Calculated properties

MgGeBr₅Cl, two-dimensional (2D) nanosheet by DFT (PBEsol) -> mean distance to the nearest neighbour 2.453 Å, height between the outermost atoms 2.985 Å, lattice constant a 6.420 Å, lattice constant b 6.446 Å, mean distance from the Mg site to its 6 nearest neighbours 2.620 Å
anti-CdI2-type dititanium oxide in P3̄m1 by DFT (PBE) -> lattice constant a 2.979 Å, lattice constant c 4.809 Å, density 5.019 g/cm³, mean distance to the nearest neighbour 2.146 Å, shortest distance from O to its first shell of neighbours 2.146 Å, longest distance from O to its first shell of neighbours 2.146 Å; vs lab value: a = 2.959, c = 4.845 Å (hexagonal), density = 5 g/cm³ (hexagonal, X-ray density)
rhombohedral InBN₂ in R32, at 12 GPa by DFT-LDA -> volume 10.7 Å³/atom
cubic SrZrO3 in Pm-3m by DFT (PBE) -> lattice constant a 4.165 Å, density 5.214 g/cm³, mean distance to the nearest neighbour 2.255 Å, shortest distance from Zr to another atom 2.082 Å; vs lab value: a = 4.154 Å (cubic perovskite, high-temperature phase, stable above 1360 K), density = 5.48 g/cm³ (cubic, theoretical density)
HfSSe, two-dimensional (2D) nanosheet, +3.2% uniaxial strain along a shortest lattice vector, other dimensions held by DFT (PBE) -> calculated band gap 0.81 eV
tetragonal HZO in P4̄m2, -2% uniaxial strain along [100] by DFT (PBE) -> energy relative to the unstrained cell 3.083 meV/atom, uniaxial stress, positive in tension -4.322 GPa
trigonal strontium manganese phosphide SrMn₂P₂ in P3̄m1 by r2SCAN meta-GGA -> density of states within about 0.2 eV of the Fermi level 0.596 states/eV per atom, spin polarisation near the Fermi level -8.39 %, largest spin moment on one atom 2.606 μB
monoclinic tantalum niobium carbide Ta₂Nb₅C₇ in C2/m, C2/m order with 38% unlike pairs by PET-OMat-S (machine-learned potential) -> volume 11.4 Å³/atom
L12 TiPt₃ in Pm3̄m, on the lattice of VPt3 by r2SCAN meta-GGA -> bulk modulus 281 GPa
monoclinic Pt-Ag compound PtAg₃ in P2/m by DFT (PBE) -> mean distance from the Ag site to its 14 nearest neighbours 3.011 Å
CsRbMg2I6 in P-6m2 by PET-MAD-S 1.6+D3(BJ) (machine-learned potential) (remark: without LO-TO splitting) -> top optical phonon 283 cm-1
tetragonal Ti-Nb-Mo-Co compound TiNb₂MoCo₈ in P4̄m2, +1% biaxial strain in the (100) plane by r2SCAN meta-GGA (remark: doubtful) -> density of states within about 0.4 eV of the Fermi level 1.090 states/eV per atom, spin polarisation near the Fermi level -19.77 %, largest spin moment on one atom 1.798 μB
monoclinic cadmium mercury telluride Cd₅Hg₃Te₈ in Pm, Pm order with 46% unlike pairs by Stillinger-Weber (force field) -> volume 33.9 Å³/atom
trigonal Sn₂S₃Se in P3m1, +2.25% shear strain between [11-20] and [1-100] by DFT-LDA -> calculated smallest direct gap 0.880 eV
rhombohedral indium aluminum magnesium oxide InAlMgO₄ in R3m by SevenNet-l3i5 (machine-learned potential) -> lowest optical phonon at the zone centre (negative if imaginary) 115.4 cm⁻¹
tetragonal Hf-Ta compound HfTa in P4/mmm by DFT (PBE) -> energy of formation 0.20 eV/atom
tetragonal GeAs₂S₂Te₂ in I4̄m2 by PET-OMat-S (machine-learned potential) -> volume 24.0 Å³/atom
trigonal sodium indium scandium oxide Na₂InScO₄ in P3̄m1 by GW (G0W0 from PBE) -> calculated band gap 2.41 eV
monoclinic Ti₂SiTe₆ in C2/m, -1% biaxial strain in the (001) plane by rev-vdW-DF2 (remark: doubtful) -> energy relative to the unstrained cell 1.848 meV/atom
Ti in Fm-3m by rev-vdW-DF2 -> volume 16.9 Å³/atom; vs lab value: Ti (P63/mmc): volume = 17.66 Å³/atom (diffraction)
tetradymite-type Sb2SeTe2 in R-3m, +3% uniaxial strain along [11-20], other dimensions held by PBE+D3(BJ) -> energy relative to the unstrained cell 6.671 meV/atom, uniaxial stress, positive in tension 2.367 GPa
monoclinic LiNiP₂O₇ in C2, +1.6% biaxial strain in the (100) plane by DFT (PBEsol) -> net moment 0.09 μB/atom
trigonal Te in P3121, +1.5% uniaxial strain along [1-100] by r2SCAN+D3(BJ) -> volume 34.1 Å³/atom; vs lab value: unstrained Te (P3121): volume = 33.99 Å³/atom (diffraction)
trigonal HfSi₇C₄Ge₄ in P3m1 by DFT-LDA (remark: doubtful: it includes the strain energy of another functional's geometry) -> energy of formation 0.14 eV/atom